Computed values

| Formula | Symmetry | Case | Method | Result | experiment |
|---|---|---|---|---|---|
| monoclinic Ag2B2S2TeSe | C2 | - | HSE06 | volume 18.5 Å³/atom | - |
| monoclinic C4H8N2O4 | C2/m | [100]–[010] shear strain: +2.4% | HSE06+BSE | binding energy of the lowest direct exciton 2.839 eV; energy of the lowest bright exciton 3.514 eV | - |
| tetragonal Ni2LaC4 | I4_1/amd | - | vdW-DF | computed band gap 0.00 eV | - |
| orthorhombic Zn2CuAu | Pmmn | (001) plane strained biaxially by -0.8% | PBEsol | volume 13.8 Å³/atom | unstrained Zn2CuAu (Fm-3m): volume 14.38 Å³/atom (diffraction) |